Computed values

Crystal	Space group	System	measured	Method	Remark	Calculated energy band gap [eV]
Ru7Co	Fm-3m, no. 225	+1.6% (001) biaxial strain	-	HSE06	-	0.0
Cu2In2O2SSe	P4mm, no. 99	in the Cu2Bi2O2SSe lattice	-	HSE06+D3(BJ)	-	0.0
SrZnO2	R-3m	+2% biaxial strain in the (10-10) plane, other dimensions held	SrZnO2 (Pnma): band gap 3.95 eV (nanostructure, optical absorption edge)	TASK	-	3.7
MgZnSe2	Aem2	-	-	CAM-B3LYP	-	5.6
Li2SnF6	P321, no. 150	-	-	GW (G0W0 from r2SCAN)	-	10.1
Ta5Al	C2/m, no. 12	-	-	HSE06	-	0.0
BeZnSeTe	Pmm2	-	-	r²SCAN	-	1.9
Mn4Si7	P-4c2	-1.6% uniaxial strain along [001]	unstrained Mn4Si7 (P-4c2): band gap 0.6 eV (from intrinsic conduction above 500 C, compositions MnSi1.73 to MnSi1.75)	GGA-PBEsol	-	0.8
KF	Fm-3m, no. 225	-	band gap 10.9 eV	GW (G0W0 from PBE)	-	9.8
NbCu2Al	P4/mmm	-	-	r2SCAN+SOC	-	0.0
SrTiB4	P6/mmm, no. 191	-	-	HSE06	-	0.0
CH7F5N6O2S	P-1	at 2 GPa	-	HSE06+D3(BJ)	-	4.8
La2MnZnAs2S2	P-4m2, no. 115	-	-	GGA-PBEsol	doubtful: the gap is so narrow that the bands may be crossed or inverted	0.0
GeSe2	Fdd2, no. 43	+3.6% shear deformation between [100] and [010]	unstrained GeSe2 (amorphous): optical gap 2.1 eV (298 K)	r²SCAN	-	1.8
GaB4As3PSb	P1, no. 1	3 GPa	-	MS2	-	1.2
rutile SnO2	P42/mnm	on the lattice of ZrO2	SnO2 (P42/mnm): band gap 3.6 eV (n-type)	GW (G0W0 from PBEsol)	-	1.8
PuNi3	Pm-3m, no. 221	-	-	HSE06	-	0.0
Ca2PN3	Cmce, no. 64	-	-	HSE06	-	3.9
Mg2Pt4B	Cmmm	-3% biaxial strain in the (001) plane, other dimensions held	-	LDA	-	0.0
Co3Pt3Cu	Cm, no. 8	+2.25% shear deformation between [001] and [010]	-	HSE06	-	0.0
Pb3Be3S2Se4	Cm	-1.5% uniaxial strain along [010]	-	HSE06	-	1.6
TaNbMo12	R-3, no. 148	+0.75% (0001) biaxial strain	-	HSE06	-	0.0
Cr2ZrTi2CP4	Imm2, no. 44	-	-	HSE06	-	0.0
Sc2NbSbO8	Cmmm, no. 65	-	-	DD-r2SCANH	-	3.6